First-principles data

Pd₉Ac₈Se₁₂ (I4̄2d) by DFT-r2SCAN => V/N 24.3 Å³ per atom
NbSb₃O₈ (P1̄) by DFT-r2SCAN => V/N 13.5 Å³ per atom
HfTiIn5 (Cmmm) by DFT-r2SCAN => V/N 22.4 Å³ per atom
MgAl2SnN4 (Pc) by r²SCAN+rVV10 => V/N 11.9 Å³ per atom
In₅Ni₃Cs₃ (R3̄m) by r²SCAN+rVV10 => V/N 39.0 Å³ per atom
AlTa₂B₂ (Pmmn) by DFT-r2SCAN => V/N 11.9 Å³ per atom
GaLiO₂ (I4₁/amd) by DFT-r2SCAN => V/N 8.7 Å³ per atom; vs expt.: GaLiO2 (Pna21): volume = 10.75 Å³/atom (diffraction)
ScCsO₂ (P2₁/m) by r²SCAN+rVV10 => V/N 16.7 Å³ per atom
Ga₄TaZr (Pmmm) by DFT-r2SCAN => V/N 16.8 Å³ per atom
NiMnP (Pnma) by DFT-r2SCAN => V/N 11.9 Å³ per atom
V5As4 (I4/m) by DFT-r2SCAN => V/N 15.4 Å³ per atom
Ca6Hf13N19 (R-3) by DFT-r2SCAN => V/N 12.3 Å³ per atom
Sc₂ZnSe₄ (Fd3̄m) by DFT-r2SCAN => V/N 23.8 Å³ per atom
Ca₃Li₄Ge₂N₆ (C2/m) by DFT-r2SCAN => V/N 11.7 Å³ per atom
Al₄In₄NiMgF₃₀ (P1̄) by r²SCAN+rVV10 => V/N 11.7 Å³ per atom
TiAl (C2/m) by DFT-r2SCAN => V/N 16.1 Å³ per atom
CuScGe (P6̄2m) by DFT-r2SCAN => V/N 16.1 Å³ per atom
TaRbN₂ (Pna2₁) by DFT-r2SCAN => V/N 19.8 Å³ per atom
V₃Bi₂Rb₃O₁₂ (C2/c) by DFT-r2SCAN => V/N 16.6 Å³ per atom
Hf26Co (I23) by DFT-r2SCAN => V/N 21.9 Å³ per atom
SrCuSbS3 (Pmn21) by r²SCAN+rVV10 => V/N 22.9 Å³ per atom
In₁₆PdGe₇S₃₂ (C2/m) by r²SCANh => V/N 22.5 Å³ per atom
Bi2CuO6 (I4/m) by DFT-r2SCAN => V/N 16.1 Å³ per atom
GaW₃Si₅ (C2) by DFT-r2SCAN => V/N 13.6 Å³ per atom